[r2SCAN+U] Cr2RhWO8 in Cmmm: compression modulus = 236 GPa
[r²SCAN] strontium zirconate in P4/mbm: compression modulus = 157 GPa [measured: SrZrO3 (Pnma): bulk modulus = 157 GPa (powder, quoted from McKnight et al. and Knight and Bull)]
[r²SCAN] Sr3Au4In4 in Immm: compression modulus = 60 GPa
[r²SCAN] MgTiPt6 in P4/mmm: compression modulus = 231 GPa
[r2SCAN+U] Ca2BiMnO6 in P21/m: compression modulus = 133 GPa
[r²SCAN] LaPdGa in P-62m: compression modulus = 84 GPa
[r2SCAN+rVV10] TeSe2 in P1: compression modulus = 19 GPa
[r²SCAN] Co2RuZnC in P4/mmm: compression modulus = 215 GPa
[r²SCAN] Ca2ScAg2 in P4/mbm: compression modulus = 46 GPa
[r2SCAN+rVV10] CdGa4Sb4Se in R3m: compression modulus = 55 GPa
[r2SCAN+rVV10] BaSn2Te3 in C2/c: compression modulus = 31 GPa
[r²SCAN] ScTiIr in Pnma: compression modulus = 138 GPa